With r2SCAN+D3(BJ), we obtain for Ni1 O2 (P63mc, no. 186) (+0.75% biaxial strain in the (0001) plane) an E_strained − E_unstrained of 1.548 meV atom⁻¹ and an avg. in-plane stress (+ = tension) of 3.379 GPa.

With AM05, we obtain for rock-salt ZrN (Fm-3m, no. 225) (-0.8% biaxial strain in the (111) plane) a V/N of 12 Å3/atom. Measurements on unstrained ZrN (Fm-3m) find a volume of 11.99 Å³/atom (diffraction).

With vdW-DF-cx, we obtain for Cd2 F6 Sr1 (P-31m, no. 162) a V/N of 16 Å3/atom.

Calculations on half-Heusler ZrRuTe (+2.4% uniaxial strain along [111]) with PBEsol yield a calculated smallest direct gap of 0.990 eV.

Calculations on Al3 Cu2 Ti3 (P3m1, no. 156) with PBEsol yield a C13 of 54.41 GPa, a C33 of 234.8 GPa, a C44 of 49.23 GPa, a largest local magnetic moment (spin contribution) of 0.562 μ_B, a νH of 0.298 and an isotropic aggregate VP of 6.131 km/s.

Calculations on In3 Mg1 Ni2 Sc4 (Amm2, no. 38) with MACE-MPA-0 (machine-learned potential) yield a G_VRH of 26.47 GPa, an E_Hill of 69.73 GPa, a highest phonon frequency at q = 0 for the cell used in the calculation of 217.6 cm^-1, a ΔH_mix relative to Mg2Sc2Ni (I4/mmm) and In2Sc2Ni (I4/mmm) of -36.42 meV atom⁻¹, a νH of 0.317 and an isotropic aggregate VP of 4.250 km/s.

With PBEsol, we obtain for N2 Nb3 (R-3c, no. 167) a C33 of 446.6 GPa, a C44 of 146.3 GPa, a νH of 0.297, an isotropic aggregate VP of 7.560 km/s, a transverse elastic wave velocity in the polycrystal of 4.060 km/s and a Debye characteristic temperature from elastic data of 586.6 K.

With r2SCAN, we obtain for MoPt (Pmma) (+3.6% shear strain between [010] and [001]) a min. optical phonon freq. at Γ (imag. as negative) of 91.82 cm^-1.